First-principles data

r2SCAN+rVV10 run on Pr4O3I4 [Pmm2], (010) surface finished: surface energy = 0.89 J/m2
r2SCAN run on monoclinic Ca2As2O7 [P21/m] finished: formation energy = -2.25 eV/atom
r2SCAN run on hexagonal ReNaN2 [P63/mmc], elements: metals finished: energy of the cheapest swap of two unlike atoms = 10.90 eV
HSE06 run on BN [P63mc] finished: volume = 5.8 Å³/atom [experiment: BN (F-43m): volume = 5.91 Å³/atom (diffraction)]
r2SCAN run on monoclinic SnLa31O32Se8S16 [Cm] finished: formation energy = -3.07 eV/atom
r2SCAN+rVV10 run on Pr3NiCl3 [I4132] finished: formation energy = -1.69 eV/atom
HSE06 run on orthorhombic GaBe2PN4 [Pmn21] finished: calculated least direct gap = 6.38 eV
the study of adsorption in HSE06+D4 (starting from r2SCAN's structures) run on AlV4C3 MAX phase(10-10) surface finished: adsorption energy of O by HSE06+D4 = -1.88 eV
r2SCAN run on tetragonal Tc4ScAs2 [P42/mnm] finished: density = 8.81 g/cm³, energy above competing phases = 72 meV/atom, cohesive energy = 5.43 eV/atom, states at Fermi level = 0.43 per eV per atom
revTPSS run on trigonal Al3Cu2Ni [P-3m1] finished: volume = 12.4 Å³/atom
HSE06 run on hexagonal CuLu3GeS7 [P63] finished: calculated least direct gap = 2.64 eV, calculated band gap with spin-orbit coupling = 2.63 eV
r2SCAN run on hexagonal Co9Fe3Nb2P7 [P-6] finished: formation energy = -0.60 eV/atom
r2SCAN+rVV10 run on rhombohedral ZnCd3O4(01-18) surface [R-3m] finished: semilocal ionisation energy = 5.02 eV, semilocal electron affinity = 4.74 eV
HSE06 run on trigonal Nb2SnO6 [P3] finished: calculated least direct gap = 3.13 eV, calculated band gap with spin-orbit coupling = 2.68 eV [experiment: Nb2SnO6 (C2/c): band gap = 2.4 eV]
r2SCAN run on orthorhombic SnO2 [Pbcn] finished: depth of the self-trapped hole's level = 1.69 eV, hole self-trapping energy = 0.60 eV
r2SCAN run on orthorhombic MnB4 [Pnnm] finished: largest atomic moment = 0.74 μB, magnetisation = 0.00 T, size of the spin polarisation at Fermi level = 0.00 %, lead of parallel spins over the best other order = -15 meV per magnetic atom
r2SCAN run on orthorhombic Cu23O12 [P222] finished: volume = 12.5 Å³/atom
r2SCAN run on tetragonal ZnPd6Zr [P4/mmm] finished: magnetic moment = 0.00 μB/atom
r2SCAN run on orthorhombic ZnK2Si [Cmcm] finished: volume = 30.4 Å³/atom
r2SCAN run on cubic Ca3PI3(310) surface [I4132] finished: surface energy = 0.31 J/m2
rev-vdW-DF2 run on rhombohedral La2K2Se3 [R-3m] finished: volume = 35.4 Å³/atom
r2SCAN run on orthorhombic NiVB3(131) surface [Cmcm] finished: surface energy = 2.06 J/m2
r2SCAN run on tetragonal V16PbAg8Ca3O48(111) surface [P422] finished: surface energy = 0.63 J/m2
r2SCAN run on triclinic Ag3Mg2La3LiAs6 [P1] finished: formation energy = -0.98 eV/atom